Calculated properties

Ba₄SiAs₄ in P4̄3n | r2SCAN+rVV10 | volume: 32.9 Å³/atom; vs lab value: volume = 32.73 Å³/atom (diffraction)
Ti₃MoIr in Cmcm, (010) slab | r²SCAN | work function: 3.60 eV
Ca₄MgFe₈O₁₇ in P1 | r2SCAN+U+rVV10 | bulk modulus: 157 GPa
Ti₃NbAl₂ in P3̄m1, (101̄2) slab | r²SCAN | surface energy: 2.05 J/m2
Nb₂CCl₂ MXene in P3̄m1 | r²SCAN | density: 5.03 g/cm³ | cohesive energy: 5.82 eV/atom | states at Fermi level: 0.251 per eV per atom
LaPd5 in P6/mmm, (21-30) surface | r²SCAN | surface energy: 1.47 J/m2
Hf5ZrN4 in C2/m | r²SCAN | shear modulus: 109 GPa | Young's modulus: 279 GPa
SrIn₂P₂ in P6₃/mmc, (101̄0) slab | r²SCAN | work function: 3.24 eV